Computed values

MACE-MPA-0 (machine-learned potential) run on HfGeO4 (Pmmm) (remark: without LO-TO splitting) finished: highest zone-center phonon frequency = 851 cm-1
PBE+D3(BJ) run on HfPtSe4 (P2/m, #10), biaxially strained by +1.6% in the (100) plane, cell otherwise fixed finished: mean distance to the nearest neighbour = 2.583 Å, shortest distance from Pt to its first shell of neighbours = 2.555 Å, longest distance from Pt to its first shell of neighbours = 2.583 Å
HSE06@PBE run on In2Ga3YN6 (P3m1), -0.75% biaxial strain in the (0001) plane finished: calculated smallest direct gap = 1.613 eV
CHGNet 0.3.0 (machine-learned potential) run on face-centered cubic Ir finished: shear modulus (Hill average) = 76.32 GPa, Young's modulus (Hill average) = 213.5 GPa, elastic constant C11 = 432.4 GPa, elastic constant C12 = 309.7 GPa, elastic constant C44 = 88.32 GPa, Poisson's ratio (Hill average) = 0.399; vs experimental value: shear modulus = 210 GPa (fcc, 298 K, annealed), Young's modulus = 524 GPa (fcc), C11 = 580 GPa (single crystal, 300 K), C12 = 242 GPa (single crystal, 300 K), C44 = 256 GPa (fcc, 298 K), Poisson's ratio = 0.26
PBE run on tetragonal BeSO4 finished: volume = 12.3 Å³/atom; vs experimental value: volume = 11.59 Å³/atom (diffraction)
HSE06@PBE run on BaC2 (I4/mmm), on the lattice of SrC2 finished: calculated band gap = 1.99 eV
PBEsol run on Ga5P2As2Sb (Imm2) finished: longitudinal speed of sound in a polycrystal = 5.058 km/s, transverse speed of sound in a polycrystal = 2.933 km/s, elastic Debye temperature = 342.2 K
PBE run on Hf3Ti4N7 (R-3m, #166), (0001) biaxial strain, ε = +0.8% finished: strain normal to the (0001) plane = -0.621 %
LDA run on WReSe4 (P-6m2) finished: density of states within about 0.2 eV of the Fermi level = 0.585 states/eV per atom, largest spin moment on one atom = 0.000 μB
PBE run on CaCu5-type LaCo5 (P6/mmm), +2% biaxial strain in the (0001) plane finished: volume = 14.8 Å³/atom; vs experimental value: unstrained LaCo5 (P6/mmm): volume = 14.96 Å³/atom (diffraction)
PBE run on CsTlI2 (P-3m1, #164) finished: lowest optical phonon at the zone centre (negative if imaginary) = 24.47 cm⁻¹, mean electronic relative permittivity = 3.676, long-wavelength refractive index (mean over directions) = 1.917, birefringence (extraordinary less ordinary index) = -0.037
LDA run on MgY2Ge2 (P4/mbm) finished: density of states within about 0.2 eV of the Fermi level = 0.290 states/eV per atom
PBEsol run on CdZn2O3 (P6_3mc, #186), uniaxial strain ∥ [0001]: +2.4% finished: lattice constant a = 3.285 Å, lattice constant c = 16.89 Å, density = 6.125 g/cm³, mean distance to the nearest neighbour = 1.997 Å, shortest distance from Zn to its first shell of neighbours = 1.945 Å, longest distance from Zn to its first shell of neighbours = 2.007 Å
PBEsol run on Cd2MoSiO6 (Fm-3m) finished: density = 7.004 g/cm³, mean distance to the nearest neighbour = 1.973 Å, lattice constant a = 7.500 Å, mean distance from the Mo site to its 6 nearest neighbours = 1.971 Å
PBE run on GeO2 (C2/c, #15), (001) biaxial strain, ε = +1.6% finished: longest distance from Ge to its first shell of neighbours = 1.770 Å, strain normal to the (001) plane = -0.245 %
PBEsol run on Cd3S2Se (C2/m, #12), (001) biaxial strain, ε = -2.4% finished: volume = 20.2 Å³/atom
PBE run on Cd2HgZnSe4 (P3m1) finished: shear modulus (Hill average) = 15.56 GPa, Young's modulus (Hill average) = 41.96 GPa, elastic constant C11 = 65.72 GPa, elastic constant C12 = 36.86 GPa, elastic constant C13 = 31.59 GPa, elastic constant C33 = 83.42 GPa
r2SCAN run on Ti3AlC2 (P63/mmc), -1% biaxial strain in the (0001) plane (remark: doubtful: the average over energy may be far from the value at the Fermi level itself, and can even change the other way) finished: density of states within about 0.4 eV of the Fermi level = 0.304 states/eV per atom
r2SCAN run on La3V3Tl2C2 (P-4m2, #115) finished: density of states within about 0.2 eV of the Fermi level = 0.376 states/eV per atom, spin polarisation near the Fermi level = 60.92 %, largest spin moment on one atom = 2.434 μB
PET-MAD-S 1.6 (machine-learned potential) run on ZrSe2 (P4_2/nmc, #137) (remark: without LO-TO splitting) finished: highest zone-center phonon frequency = 247 cm-1
PET-OMAD-S (machine-learned potential) run on Li2TaNbO6 (R3), +3% uniaxial strain along [0001], other dimensions held finished: energy relative to the unstrained cell = 7.040 meV/atom, uniaxial stress, positive in tension = 6.967 GPa
LAK run on MoCo2 (Fd-3m, #227), uniaxial strain ∥ [001]: +1.5% finished: net magnetic moment = 1.46 μB/atom
r2SCAN+rVV10 run on VCl2 (C2/m, #12) finished: volume = 21.1 Å³/atom
PBE run on TaNbP2 (Imm2, #44), +1% [100] uniaxial strain, lateral dimensions fixed finished: energy relative to the unstrained cell = 1.486 meV/atom, uniaxial stress, positive in tension = 3.175 GPa
GFN1-xTB (tight binding) run on AlB4N5 (R3m, #160) finished: volume = 6.9 Å³/atom
LDA run on Na5AgF6 (P2/m, #10), uniaxial strain ∥ [100]: +0.8% (remark: doubtful) finished: hole mass (harmonic mean over directions) = 8.755 m_e
LDA run on InGaS3 (Cm), +1.5% biaxial strain in the (010) plane, other dimensions held finished: mean distance to the nearest neighbour = 2.393 Å, shortest distance from S to its first shell of neighbours = 2.303 Å, longest distance from S to its first shell of neighbours = 2.684 Å
r2SCAN run on Li4Co3OF8 (Cm), -2% biaxial strain in the (100) plane finished: volume = 9.1 Å³/atom
PBE run on Ti2NbVO8 (C2/m), at 3 GPa finished: longest distance from V to its first shell of neighbours = 1.997 Å, change in volume = -1.395 %
PBE run on PtPd2IrSi4 (Pm, #6) finished: volume = 15.0 Å³/atom
GFN1-xTB (tight binding) run on SnSi2Ge3 (I-4m2), +1.5% biaxial strain in the (001) plane finished: volume = 24.8 Å³/atom
MACE-MPA-0+D3(BJ) (machine-learned potential) run on YLuO3 (R32) finished: elastic constant C44 = 72.89 GPa, Poisson's ratio (Hill average) = 0.298, longitudinal speed of sound in a polycrystal = 5.716 km/s, transverse speed of sound in a polycrystal = 3.065 km/s, elastic Debye temperature = 422.9 K